Simulation summary

1. Ga2In2B2AsSb5 (Pmm2, No. 25), P = 4.5 GPa: SCAN density of states N(E) averaged over approximately EF ± 0.4 eV 0.050 states/eV per atom
2. Lu6AsS4 (Cmcm, No. 63): hybrid DFT (HSE06) density of states N(E) averaged over approximately EF ± 0.4 eV 0.395 states/eV per atom
3. TiNb2Ru4Al (R-3m, No. 166), R-3m-ordered, unlike-pair fraction 100%: r2SCAN+SOC density of states N(E) averaged over approximately EF ± 0.4 eV 0.525 states/eV per atom
4. ordered GeS0.4Se1.6 (C2/m, No. 12): rev-vdW-DF2 density of states N(E) averaged over approximately EF ± 0.4 eV 0.351 states/eV per atom
5. NbWHf2Te8 (Pmm2, No. 25): MS0 density of states N(E) averaged over approximately EF ± 0.4 eV 0.462 states/eV per atom
6. Ca2PtRhSi2 (P21/m), +1.5% biaxial strain in the (001) plane: hybrid DFT (HSE06) density of states N(E) averaged over approximately EF ± 0.4 eV 0.347 states/eV per atom
7. ordered Pb2HgSe1.5Te1.5 (Cm, No. 8), P = 1.5 GPa: WC density of states N(E) averaged over approximately EF ± 0.4 eV 0.186 states/eV per atom
8. YHf3N4 (P6_3/mmc, No. 194): DFT (r2SCAN) density of states N(E) averaged over approximately EF ± 0.4 eV 0.277 states/eV per atom, polycrystalline shear modulus in the Voigt-Reuss-Hill approximation 163.5 GPa, E_VRH 400.4 GPa, single-crystal elastic constant C11 456.5 GPa, single-crystal elastic constant C12 129.7 GPa, single-crystal elastic constant C13 139.8 GPa
9. TiMoVO6 (P-31c, No. 163), in the TiMoTaO6 lattice: DFT-PBEsol density of states N(E) averaged over approximately EF ± 0.4 eV 0.490 states/eV per atom, DOS spin polarization near EF 63.52 %, max. atomic spin moment ms 1.474 μB
10. V3MnSe8 (R-3m): rev-vdW-DF2 (remark: not the ground state) density of states N(E) averaged over approximately EF ± 0.4 eV 0.700 states/eV per atom, DOS spin polarization near EF 18.47 %, max. atomic spin moment ms 2.788 μB
11. IrMn (P4/mmm, No. 123): WC density of states N(E) averaged over approximately EF ± 0.4 eV 0.972 states/eV per atom, max. atomic spin moment ms 1.953 μB
12. Mg2Pt9Ir (P4/mmm): vdW-DF2 density of states N(E) averaged over approximately EF ± 0.4 eV 0.978 states/eV per atom
13. ordered PtGe0.5Sn0.5 (Fdd2, No. 43): SOGGA density of states N(E) averaged over approximately EF ± 0.4 eV 0.387 states/eV per atom
14. U3O8 (P-31m, No. 162), strained +5.4% in shear between [1-100] and [11-20]: DFT-PBEsol (remark: doubtful) density of states N(E) averaged over approximately EF ± 0.4 eV 1.006 states/eV per atom, DOS spin polarization near EF 62.52 %
15. TiMoCo6 (P4/mmm, No. 123), P4/mmm-ordered, unlike-pair fraction 33%: DFT-PBEsol density of states N(E) averaged over approximately EF ± 0.4 eV 1.068 states/eV per atom, configurational energy (Fm-3m ordering taken as zero) -0.168 meV atom⁻¹
16. In3Al3P5Sb (P3m1), +3% biaxial strain in the (10-10) plane, other dimensions held: DFT-PBEsol density of states N(E) averaged over approximately EF ± 0.4 eV 0.117 states/eV per atom, strain energy 20.21 meV atom⁻¹, ⟨σ∥⟩ (tension positive) 4.239 GPa
17. Cu2ZnGeSTe3 (Amm2, No. 38), P = 6 GPa: AM05 density of states N(E) averaged over approximately EF ± 0.4 eV 0.293 states/eV per atom
18. Hf8NiAg3 (P4/mmm, No. 123): DFT (r2SCAN) density of states N(E) averaged over approximately EF ± 0.4 eV 0.504 states/eV per atom
19. MnTe (P6_3/mmc, No. 194): DFT (LDA) (remark: not the ground state) density of states N(E) averaged over approximately EF ± 0.4 eV 1.175 states/eV per atom, DOS spin polarization near EF -46.11 %, max. atomic spin moment ms 3.153 μB [measured: ordered moment = 4.62 μB (for Mn, at 2 K, by neutron diffraction, on a single crystal)]
20. U2Fe3Sn (P6_3/mmc, No. 194): DFT-PBEsol (remark: doubtful) density of states N(E) averaged over approximately EF ± 0.4 eV 1.756 states/eV per atom, DOS spin polarization near EF -23.14 %, max. atomic spin moment ms 1.300 μB
21. FeVO4 (C2/m, No. 12): AM05 (remark: not the ground state) density of states N(E) averaged over approximately EF ± 0.4 eV 0.462 states/eV per atom, DOS spin polarization near EF -43.74 %, max. atomic spin moment ms 3.698 μB [measured: FeVO4 (P-1): ordered moment = 4.51 μB (for Fe, the largest of three sites, along the ellipse's major axis, at 2 K, by neutron diffraction)]
22. ordered Ta1.5Nb0.5Ru (C2/m, No. 12): OFR2 density of states N(E) averaged over approximately EF ± 0.4 eV 0.812 states/eV per atom
23. ordered NiS0.5Se0.5 (P-4m2, No. 115): rMGGAC (remark: doubtful: the run may have ended in a false, metastable or unconverged electronic or spin state) density of states N(E) averaged over approximately EF ± 0.4 eV 0.567 states/eV per atom
24. HfZrV2Se2Te6 (Pm): MVS density of states N(E) averaged over approximately EF ± 0.4 eV 0.518 states/eV per atom, DOS spin polarization near EF 67.76 %, max. atomic spin moment ms 1.597 μB
25. HfW2AlC2 (P6_3/mmc, No. 194): LAK density of states N(E) averaged over approximately EF ± 0.4 eV 0.432 states/eV per atom
26. PtNb2S6 (P-1, No. 2), Cm configuration: optB88-vdW density of states N(E) averaged over approximately EF ± 0.4 eV 0.452 states/eV per atom
27. Ta11W (Cmmm, No. 65): optB88-vdW density of states N(E) averaged over approximately EF ± 0.4 eV 1.241 states/eV per atom
28. ordered NbTe0.25S1.75 (P3m1, No. 156), strained +1.12% in shear between [11-20] and [0001]: rev-vdW-DF2 density of states N(E) averaged over approximately EF ± 0.4 eV 0.537 states/eV per atom, strain energy 0.130 meV atom⁻¹, tangential stress 0.184 GPa
29. Ge2Si11C (Imm2, No. 44): DFT (LDA) density of states N(E) averaged over approximately EF ± 0.4 eV 0.065 states/eV per atom
30. HgPb2Sn3Te5Se (Cm, No. 8): DFT (r2SCAN) density of states N(E) averaged over approximately EF ± 0.4 eV 0.259 states/eV per atom
31. ordered In4.5Ga0.5Pb (P4/mmm, No. 123), (010) plane strained biaxially by +1%: BEEF-vdW density of states N(E) averaged over approximately EF ± 0.4 eV 0.505 states/eV per atom, ⟨σ∥⟩ (tension positive) 0.618 GPa
32. NiAgB2Br8 (P-3m1, No. 164): DFT (r2SCAN) (remark: doubtful: the average over energy may be far from the value at the Fermi level itself, and can even change the other way) density of states N(E) averaged over approximately EF ± 0.4 eV 0.234 states/eV per atom